Computed values

Cl (I4/m)
functional: r2SCAN+D3(BJ)
V/N: 30 Å³ per atom
experimental value: Cl (Cmce): volume = 29.05 Å³/atom (diffraction)

Hg3Pt2Y3 (P-62m)
functional: DFT (PBEsol)
V/N: 22 Å³ per atom

CdVI4 (C2/m)
functional: vdW-DF-C09
V/N: 33 Å³ per atom

Mn6Te5S (R3), uniaxial [11-20] strain of +0.8%
functional: DFT (PBEsol)
V/N: 20 Å³ per atom

TaSi4C5 (P3m1)
functional: PET-MAD-S 1.6 (machine-learned potential)
V/N: 11 Å³ per atom

BiCaTe2Br (C2/m)
functional: DFT (PBEsol)
V/N: 35 Å³ per atom

TiSe5 (Cmcm), biaxially strained by +2.4% in the (010) plane
functional: r2SCAN+rVV10
V/N: 25 Å³ per atom

V2U (Fd-3m), uniaxial [001] strain of +4.5%
functional: DFT (PBEsol)
V/N: 16 Å³ per atom

ilmenite-type ZnGeO3 (R-3)
functional: rigid-ion Morse (force field)
V/N: 10 Å³ per atom

SnIn4C2Se (P-6m2)
functional: DFT (r2SCAN)
V/N: 19 Å³ per atom

ordered Hf0.25Ti0.75Se2 (C2/m)
functional: PET-MAD-S 1.6 (machine-learned potential)
V/N: 23 Å³ per atom

Pd5Ni5Fe2 (Pmm2), Pmm2 atomic arrangement with 38% mixed pairs
functional: DFT (r2SCAN)
V/N: 13 Å³ per atom

Sn4AuCo2 (R-3m), under 2.5 GPa pressure
functional: PET-OMat-S (machine-learned potential)
V/N: 19 Å³ per atom

Ru4CuNi2Pt (P4mm)
functional: DFT (r2SCAN)
V/N: 13 Å³ per atom

LuLaO3 (P3m1), uniaxial [11-20] strain of -0.75%
functional: PET-OMAD-S (machine-learned potential)
remark: doubtful: it relaxed to a cell whose proportions differ from the given one's by over 8%
V/N: 14 Å³ per atom

AgHF2 (P6_3/mmc), biaxially strained by +1.6% in the (0001) plane
functional: HISS
V/N: 15 Å³ per atom

TiSi (Cmmm), uniaxial [001] strain of +0.5%
functional: MACE-MPA-0 (machine-learned potential)
V/N: 14 Å³ per atom

Hf4Zr2InBi2 (Amm2)
functional: DFT (LDA)
V/N: 22 Å³ per atom

NiKO6I (P312)
functional: DFT (PBEsol)
V/N: 14 Å³ per atom

TlLaSe2 (R-3m)
functional: DFT (r2SCAN)
V/N: 32 Å³ per atom

ordered ScAs0.5Sb0.5 (Imma)
functional: MACE-MPA-0 (machine-learned potential)
V/N: 23 Å³ per atom

scheelite-type MoSrO4 (I4_1/a)
functional: r2SCAN+rVV10
V/N: 14 Å³ per atom
experimental value: volume = 14.59 Å³/atom (diffraction)

SnV2BaO6 (P4/mmm)
functional: DFT (PBEsol)
remark: doubtful
V/N: 12 Å³ per atom

Ti3Si4Ge2 (C2)
functional: PET-OMAD-S (machine-learned potential)
V/N: 14 Å³ per atom